First-principles data

formula  space group  system  method  remark  result  observed
BaCaNi  P2₁/m, monoclinic  uniaxially strained by -2% along [100]  GAM  -  softest optical mode frequency at q = 0 (negative if unstable) 54.36 cm⁻¹  -
GaN  -  under +6.75% shear between [11-20] and [1-100]  PBEsol  -  softest optical mode frequency at q = 0 (negative if unstable) 132.4 cm⁻¹; orientation-averaged phonon thermal conductivity at 300 K 200.8 W/(m·K); κL (⊥ c, 300 K) 204.2 W/(m·K); phonon thermal conductivity along the c-axis at 300 K 193.9 W/(m·K); isotopically pure lattice thermal conductivity κ_pure at 300 K, averaged over x, y and z 270.9 W/(m·K)  GaN (P63mc): thermal conductivity 2 W/(cm K) (single crystal, 1e+18 carriers per cm³, in the basal plane, 298 K, n-type, laser flash), thermal conductivity 2 W/(cm K), or 200 W/(m K) (single crystal, 1e+18 carriers per cm³, along c, 298 K, n-type, laser flash); unstrained GaN (P63mc): thermal conductivity 210 W/(m K) (300 K)
In₂Ga₃AlNP₅  Cm, monoclinic  -  r²SCAN  -  mean nearest-neighbour (NN) separation for indium 2.387 Å; mean nearest-neighbour (NN) separation for gallium 2.104 Å  -
Ca₄AlCo₃O₁₀  Cm, monoclinic  -  PBEsol  doubtful  E_f -2.19 eV per atom  -
SrCuSeF  P4/nmm, tetragonal  -  r²SCAN  -  softest optical mode frequency at q = 0 (negative if unstable) 40.81 cm⁻¹  -
MgNbCo₂  P4/mmm, tetragonal  -  r²SCAN+SOC  -  magnetic moment 0.36 μB per atom  -
Mg₂CuGaTe₄  I-42m, tetragonal  -  DSH  -  computed lowest direct band-gap energy E_dir 2.240 eV  -
PtCu₃  Pm-3m, cubic  +3% strain along [110], no Poisson relaxation  r²SCAN  -  electronic DOS in a window of about ±0.2 eV centered on the Fermi energy 0.435 states/eV per atom; Fermi-surface average of vF 6.038 10⁵ m/s; energy relative to the unstrained structure 9.310 meV per atom; longitudinal stress in uniaxial tension (+) or compression (−) 7.591 GPa  -
ScCoC₂  P4/nmm, tetragonal  -  PBEsol  -  volume 9.8 Å³ per atom  -
Sr₂ZnO₂Br₂  C2/m, monoclinic  biaxially strained by +1% in the (100) plane  PBEsol  -  energy relative to the unstrained structure 0.861 meV per atom; mean in-plane normal stress in the tension-positive convention 0.635 GPa  -
ZrNbGa₄  F-43m, cubic  -  PBEsol  -  electronic DOS in a window of about ±0.4 eV centered on the Fermi energy 0.355 states/eV per atom; Hill-averaged shear modulus GH 73.21 GPa; Young's modulus (Voigt–Reuss–Hill average) 186.4 GPa; elastic stiffness coefficient c11 238.9 GPa; elastic stiffness coefficient c12 85.96 GPa; elastic stiffness coefficient c44 71.12 GPa  -
ε-Ti2N  P42/mnm  -  SG4  -  volume 12.0 Å³ per atom  volume 12.37 Å³/atom (diffraction)
In4As2PSb  I-4  +2% biaxial strain in the (001) plane, other dimensions held  r²SCAN  -  mean nearest-neighbour (NN) spacing 2.667 Å; distance from indium to the closest atom in its first coordination shell 2.625 Å; largest In–ligand distance in the first coordination shell 2.828 Å  -
BeO  P63/m  at 1.5 GPa  LDA  -  computed lowest direct band-gap energy E_dir 6.457 eV  BeO (P63mc) at ambient pressure: band gap 10.6 eV
ordered Si₀.₅Ge₀.₂₅Sn₀.₂₅  P3m1, trigonal  -  SCAN+rVV10  -  electronic DOS in a window of about ±0.2 eV centered on the Fermi energy 0.092 states/eV per atom  -
AgInSnTeSe₃  P1, triclinic  -  r²SCAN  -  effective mass of electrons 0.14 m₀  -